First-principles data

- orthorhombic AgSrAsO₄ in Cmcm: PET-OMat-S (machine-learned potential) Hill shear modulus 25.24 GPa, Hill-averaged Young's modulus 68.00 GPa, Voigt-Reuss-Hill Poisson ratio ν_VRH 0.347, longitudinal wave velocity of the polycrystalline aggregate 4.636 km s⁻¹, polycrystalline shear wave velocity 2.244 km s⁻¹, elastic-constant Debye temperature T_D 299.1 K
- tetragonal Zr₄Si₄SeS₃ in I4mm: PBEsol Hill shear modulus 85.88 GPa, Hill-averaged Young's modulus 211.4 GPa, highest zone-center phonon frequency of the computed cell 407.0 cm^-1, mixing enthalpy with respect to P4/nmm ZrSiS and P4/nmm ZrSiSe 9.799 meV/atom, Voigt-Reuss-Hill Poisson ratio ν_VRH 0.231, longitudinal wave velocity of the polycrystalline aggregate 6.795 km s⁻¹
- tetragonal strontium gallium oxide Sr₂GaO₄ in I4/mmm: PBEsol Hill shear modulus 41.96 GPa, Hill-averaged Young's modulus 112.2 GPa, elastic stiffness coefficient c11 186.6 GPa, elastic stiffness coefficient c12 50.45 GPa, elastic stiffness coefficient c13 89.31 GPa, elastic stiffness coefficient c33 211.3 GPa
- hexagonal Ba-Pd-Ga compound BaPdGa in P-6m2: SevenNet-l3i5 (machine-learned potential) Hill shear modulus 9.56 GPa, Hill-averaged Young's modulus 26.75 GPa, elastic stiffness coefficient c11 63.68 GPa, elastic stiffness coefficient c12 52.34 GPa, elastic stiffness coefficient c13 31.41 GPa, elastic stiffness coefficient c33 49.74 GPa
- rhombohedral BAl₄AsSb₄ in R3m: PET-OMAD-S (machine-learned potential) Hill shear modulus 25.11 GPa, Hill-averaged Young's modulus 65.52 GPa, elastic stiffness coefficient c11 82.12 GPa, elastic stiffness coefficient c12 39.72 GPa, elastic stiffness coefficient c13 36.38 GPa, elastic stiffness coefficient c33 118.5 GPa
- BaSr2Ca2Te5 in C2/m: MACE-MPA-0 (machine-learned potential) Hill shear modulus 21.71 GPa, Hill-averaged Young's modulus 53.71 GPa, highest zone-center phonon frequency of the computed cell 156.8 cm^-1, mixing enthalpy with respect to C2/m BaCa₄Te₅ and C2/m BaSr₄Te₅ 6.580 meV/atom, Voigt-Reuss-Hill Poisson ratio ν_VRH 0.237, longitudinal wave velocity of the polycrystalline aggregate 3.696 km s⁻¹
- hexagonal calcium gold phosphide CaAuP in P6₃/mmc: PBEsol Hill shear modulus 38.21 GPa, Hill-averaged Young's modulus 98.46 GPa, Voigt-Reuss-Hill Poisson ratio ν_VRH 0.288, longitudinal wave velocity of the polycrystalline aggregate 4.190 km s⁻¹, polycrystalline shear wave velocity 2.285 km s⁻¹, elastic-constant Debye temperature T_D 278.3 K
- orthorhombic copper silicide Cu₄Si in Cmmm: PET-MAD-S 1.6 (machine-learned potential) Hill shear modulus 33.32 GPa, Hill-averaged Young's modulus 91.81 GPa, Voigt-Reuss-Hill Poisson ratio ν_VRH 0.378, longitudinal wave velocity of the polycrystalline aggregate 4.814 km s⁻¹, polycrystalline shear wave velocity 2.135 km s⁻¹, elastic-constant Debye temperature T_D 306.5 K
- InGa2AlSb4 in I-4: PBEsol Hill shear modulus 27.53 GPa, Hill-averaged Young's modulus 69.74 GPa, elastic stiffness coefficient c11 75.73 GPa, elastic stiffness coefficient c12 37.27 GPa, elastic stiffness coefficient c13 37.07 GPa
- monoclinic Ge₂Sn₂TeSSe₂ in Cm: PBEsol Hill shear modulus 14.47 GPa, Hill-averaged Young's modulus 37.11 GPa, highest zone-center phonon frequency of the computed cell 215.4 cm^-1, mixing enthalpy with respect to Cm GeSnSSe and Cm GeSnTeSe 11.89 meV/atom, Voigt-Reuss-Hill Poisson ratio ν_VRH 0.283, longitudinal wave velocity of the polycrystalline aggregate 2.841 km s⁻¹
- Hg2Zn2Se3Te in R3m: PBEsol Hill shear modulus 18.54 GPa, Hill-averaged Young's modulus 49.84 GPa, elastic stiffness coefficient c11 81.05 GPa, elastic stiffness coefficient c12 39.41 GPa, elastic stiffness coefficient c13 36.55 GPa, elastic stiffness coefficient c33 93.07 GPa
- cotunnite-type CaF₂: PET-OMAD-S (machine-learned potential) Hill shear modulus 31.72 GPa, Hill-averaged Young's modulus 83.52 GPa, Voigt-Reuss-Hill Poisson ratio ν_VRH 0.317, longitudinal wave velocity of the polycrystalline aggregate 5.774 km s⁻¹, polycrystalline shear wave velocity 2.991 km s⁻¹, elastic-constant Debye temperature T_D 433.1 K [experimental value: CaF2 (Fm-3m): Young's modulus = 96.5 GPa (single crystal), Debye temperature = 508 K (calorimetric, low-temperature heat capacity); CaF2 (fluorite, Fm-3m): shear modulus = 42.58 GPa (298 K, Hill average of single-crystal constants, pulse ultrasonic), Poisson's ratio = 0.29, longitudinal speed of sound = 6.655 km/s (298 K, Hill average of single-crystal constants, pulse ultrasonic), transverse speed of sound = 3.62 km/s]
- rhombohedral Ge₄SSe₃ in R-3m: PET-MAD-S 1.6 (machine-learned potential) Hill shear modulus 36.54 GPa, Hill-averaged Young's modulus 90.44 GPa, elastic stiffness coefficient c11 104.2 GPa, elastic stiffness coefficient c12 26.31 GPa, elastic stiffness coefficient c13 42.56 GPa, elastic stiffness coefficient c33 85.67 GPa
- orthorhombic Cu₄Zr₂SiGe₃ in Amm2: MACE-MPA-0 (machine-learned potential) Hill shear modulus 52.71 GPa, Hill-averaged Young's modulus 139.8 GPa, highest zone-center phonon frequency of the computed cell 424.4 cm^-1, mixing enthalpy with respect to I4/mmm ZrCu₂Si₂ and I4/mmm ZrCu₂Ge₂ -2.426 meV/atom, Voigt-Reuss-Hill Poisson ratio ν_VRH 0.327, longitudinal wave velocity of the polycrystalline aggregate 5.254 km s⁻¹
- orthorhombic Al₂B₃N₄P in Imm2: PBEsol Hill shear modulus 173.7 GPa, Hill-averaged Young's modulus 418.7 GPa, Voigt-Reuss-Hill Poisson ratio ν_VRH 0.205, H_V (empirical estimate) 26.23 GPa, longitudinal wave velocity of the polycrystalline aggregate 11.93 km s⁻¹
- monoclinic CsGeF₃ in P2₁/m: PBEsol Hill shear modulus 6.44 GPa, Hill-averaged Young's modulus 16.71 GPa, highest zone-center phonon frequency of the computed cell 539.8 cm^-1, Voigt-Reuss-Hill Poisson ratio ν_VRH 0.297, longitudinal wave velocity of the polycrystalline aggregate 2.393 km s⁻¹, polycrystalline shear wave velocity 1.286 km s⁻¹